First-principles data

formula	space group	system	theory	result	experiment
Cs2LiAlF6	Fm-3m	-	r2SCAN+rVV10	magnetization M 0.00 μ_B/atom	-
spinel cobalt orthotitanate	Fd-3m	-	r2SCAN+U	volume 10.8 Å³ per atom	-
Cs<sub>2</sub>NaP<sub>7</sub>	P1	-	HSEsol	computed E<sub>g</sub> 2.92 eV	-
lanthanum chromate(V)	I41/amd, no. 141	-	r²SCAN	volume 15.0 Å³ per atom	-
BaBiLi	P-6m2	-	r²SCAN	magnetization M 0.00 μ_B/atom	-
BrCN<sub>2</sub>Sc	Pmma	-	r²SCAN	magnetization M 0.00 μ_B/atom	-
I<sub>7</sub>NbTa<sub>2</sub>	I4/mmm	-	HSE	computed smallest direct gap 0.55 eV	-
BiMg2AlO6	R3	-	r²SCAN	bulk modulus B 157 GPa	-
Ba<sub>3</sub>MgO<sub>8</sub>Ti<sub>2</sub>	P-3m1	-	DD-r2SCANH with spin-orbit coupling	DD-r²SCANH E<sub>g</sub>(min. direct) − E<sub>g</sub>(fundamental) 0.00 eV	-
BiCdKO<sub>4</sub>	P2/m	nonmagnetic calculation	r2SCAN+rVV10	formation enthalpy -1.21 eV atom⁻¹	-
Mg2Ir5Pt5Zn8	P4/mmm	-	r²SCAN	magnetization M 0.00 μ_B/atom	-
AlMoO<sub>4</sub>	P-1	-	r2SCAN+U	formation enthalpy -2.53 eV atom⁻¹	-
Lu3GeO5N	Cmc21	-	GGA-PBE	crystallographic density D<sub>x</sub> 8.84 g/cm³; energy relative to the most stable decomposition products 82 meV per atom; crystal binding energy relative to isolated atoms 6.41 eV atom⁻¹	-
Co<sub>5</sub>F<sub>14</sub>	C2	-	r²SCAN	maximum local moment m<sub>max</sub> 3.01 Bohr magnetons; spontaneous magnetization 0.13 T; FM stabilisation energy against the most favourable competing order -103 meV per magnetic atom	-
BaCo<sub>2</sub>GdO<sub>5</sub>	P4/mmm	-	r²SCAN	volume 12.7 Å³ per atom	-
ThSe3	P21/m	-	HSE	computed E<sub>g</sub> 1.92 eV	-
potassium auride (KAu)	P6<sub>3</sub>/mmc	-	r2SCAN+rVV10	computed E<sub>g</sub> 0.00 eV	-
BaF<sub>4</sub>Pb	P4/mmm	-	r2SCAN+rVV10	computed smallest direct gap 5.26 eV	-
CrGdS<sub>3</sub>	Pnma	-	GGA-PBE	magnetization M 0.80 μ_B/atom	-
rhenium nitride tetrachloride (ReNCl<sub>4</sub>)	I4	-	DD-r2SCANH with spin-orbit coupling	computed E<sub>g</sub> 2.28 eV	-
hexagonal sodium phosphide	-	-	r²SCAN	volume 23.1 Å³ per atom	volume = 23.32 Å³/atom (165 K, diffraction)
Li<sub>4</sub>O<sub>4</sub>Rh	P4<sub>2</sub>/mcm	-	r²SCAN	formation enthalpy -1.36 eV atom⁻¹	-
AgZnF5	P-1	-	AFQMC on cohesion (against r2SCAN)	AFQMC correction to E<sub>coh</sub> -0.19 eV atom⁻¹	-
SmPt2Al3	P6/mmm	-	GGA-PBE	volume 18.1 Å³ per atom	-
Li<sub>3</sub>NbS<sub>4</sub>	I-43m	-	HSEsol	computed E<sub>g</sub> 2.22 eV	-
CaO<sub>5</sub>SiSn	P-1	-	r²SCAN	magnetization M 0.00 μ_B/atom	-
Ti4GaCN2	P63/mmc	-	r²SCAN	crystallographic density D<sub>x</sub> 5.50 g/cm³; energy relative to the most stable decomposition products 11 meV per atom; crystal binding energy relative to isolated atoms 6.25 eV atom⁻¹; DOS at E<sub>F</sub> 0.51 per eV per atom	-
S<sub>4</sub>SbTl<sub>3</sub>	P-1	-	HSE	computed smallest direct gap 2.40 eV	-
Co<sub>3</sub>CrKO<sub>8</sub>	Cm	-	r²SCAN	maximum local moment m<sub>max</sub> 1.71 Bohr magnetons; spontaneous magnetization 0.00 T; magnitude of the spin polarisation of the Fermi-level density of states 100 %; FM stabilisation energy against the most favourable competing order -18 meV per magnetic atom	-
NaNi<sub>2</sub>Sb<sub>2</sub>Ta	I-42d	-	HSE	computed smallest direct gap 0.91 eV	-
Rh<sub>3</sub>Te<sub>4</sub>	C2/m	-	GGA-PBE	bulk modulus B 86 GPa	-
calcium nitride fluoride (Ca<sub>2</sub>NF)	R-3m	-	AFQMC on cohesion (with the RPA's size correction)	atomisation energy per atom calculated with AFQMC 4.50 eV atom⁻¹; fraction of the cohesive energy due to electron correlation 37 %	-